- V2O3(OH)2 in C2/m: r2SCAN+rVV10 computed band gap 0.15 eV; vs experiment: V2O3(OH)2 (C2/m): optical gap 1.2 eV (nanostructure, absorption onset from reflectance)
- TiSiO4 in F-43m, Al on Ti's site: the study of a defect in DD-RSH-CAM (with r2SCAN's lattice and size correction) defect's donor level by DD-RSH-CAM, below the conduction-band bottom 7.17 eV, defect's acceptor level by DD-RSH-CAM, above the valence-band top 3.55 eV, defect's deepest level by DD-RSH-CAM, from the nearer band edge 3.55 eV
- ScCuSn in P63mc, (10-12) surface: r2SCAN surface energy 1.34 J/m2
- Tc2Al in I4/mmm, (105) surface: r2SCAN work function 4.38 eV
- HfTiN2 in R-3m, neutral N vacancy: r2SCAN change of the net moment by a vacancy 0.00 μB
- alacranite (As₈S₉), point defect Sb(S): r2SCAN+rVV10, against HSE06's band edges defect's donor level, below the conduction-band bottom 1.47 eV, defect's acceptor level, above the valence-band top 1.70 eV, defect's deepest level, from the nearer band edge 0.93 eV, peak of the defect's emission 1.50 eV, defect's classical barrier to capture 2.74 eV
- FeNi7 in Fm-3m, (110) surface: r2SCAN work function 4.51 eV
- Zr₂NbC₃ in #62, neutral point defect V(C): r2SCAN change of the net moment by a vacancy 0.00 μB
- Li₄Pr₃Ge₄ in #71, (121) surface: r2SCAN (remark: on (121), O next to Li and Pr, H to Ge, Li and Pr) barrier to splitting adsorbed H2O in r2SCAN 0.20 eV, transition-state energy for splitting H2O in r2SCAN -0.719 eV
- FeTe2 in Pnnm: LAK net magnetic moment 0.00 μB/atom
- Bi₆O₅F₈ in #14: r2SCAN volume 14.8 Å³/atom
- NaTlO2 in R-3m, neutral O vacancy, O-rich: r2SCAN+rVV10 formation energy 2.69 eV
- BaAuGa in #194, (0001) surface: r2SCAN surface energy 0.72 J/m2
- Cr₃Nb₅Se₂₀ in #6, (102̄) surface: r2SCAN+rVV10 surface energy 0.29 J/m2
- LaScCu₂Si₂ in #164: r2SCAN shear modulus 64 GPa, Young's modulus 159 GPa
- Tl₂CaSe₂ in #166: r2SCAN+rVV10 computed band gap 1.12 eV